PBE predicts that Mn2FeCo [P4mm] (-1.5% biaxial strain in the (110) plane) has a D(E) averaged from about 0.2 eV below to about 0.2 eV above EF of 0.994 states/eV per atom, an avg. Fermi velocity vF of 1.869 10⁵ m/s, a degree of spin polarisation around EF of 54.94 %, a maximum site-projected spin moment of 2.548 μ_B, a strain energy of 6.414 meV per atom and a mean in-plane stress σ∥ (positive = tensile) of -5.947 GPa.
rev-vdW-DF2 predicts that Al2PCl [P-6m2] has a hole eff. mass (directional harmonic avg.) of 0.781 m₀.
r2SCAN gives Ta3VO8 [P2/m] (+2% biaxial strain in the (001) plane) (remark: doubtful: the cell isn't fully relaxed) a D(E) averaged from about 0.4 eV below to about 0.4 eV above EF of 0.376 states/eV per atom, a degree of spin polarisation around EF of 48.85 %, a maximum site-projected spin moment of 2.377 μ_B, a strain energy of 5.625 meV per atom and a mean in-plane stress σ∥ (positive = tensile) of 3.910 GPa.
When unstrained TiSi2 (Fddd) is measured, the volume is 14.14 Å³/atom (diffraction). PET-OMAD-S (machine-learned potential) predicts that C54 titanium disilicide (-1% uniaxial strain along [001]) has an average volume per atom of 13.7 Å³/atom.
revTPSS gives WMoB [P3m1] a D(E) averaged from about 0.2 eV below to about 0.2 eV above EF of 0.400 states/eV per atom and an avg. Fermi velocity vF of 5.831 10⁵ m/s.
Experiment gives SiC (R3m) a volume of 10.36 Å³/atom (diffraction). PBEsol gives SiC [P-6m2] an average volume per atom of 9.0 Å³/atom.
PBE gives cubic barium titanate (+1% uniaxial strain along [111]) a hole eff. mass (directional harmonic avg.) of 1.151 m₀, a strain energy of 1.080 meV per atom and a uniaxial normal stress (compression negative) of 2.829 GPa.
PBEsol gives MgSnO₂ [P2₁/m, monoclinic] (-0.5% uniaxial strain along [010]) a calculated Eg (direct) of 2.258 eV.
r2SCAN gives CaCrGeO₅ [C2/c, monoclinic] a maximum site-projected spin moment of 2.190 μ_B.
PBE predicts that Fe₁₀Si₆C [P3̄1m, trigonal] has a length of lattice vector a of 6.723 Å and a cell parameter along the c axis of 4.698 Å.
Experimentally, Nb2O5 (C2/c) has a volume of 11.91 Å³/atom (diffraction). PBEsol gives niobium pentoxide [P2/m, monoclinic] an average volume per atom of 13.7 Å³/atom.
PBEsol predicts that rock salt titanium carbide [Fm3̄m, cubic] (+3% biaxial strain in the (111) plane, other dimensions held) (remark: doubtful) has an avg. Fermi velocity vF of 5.142 10⁵ m/s.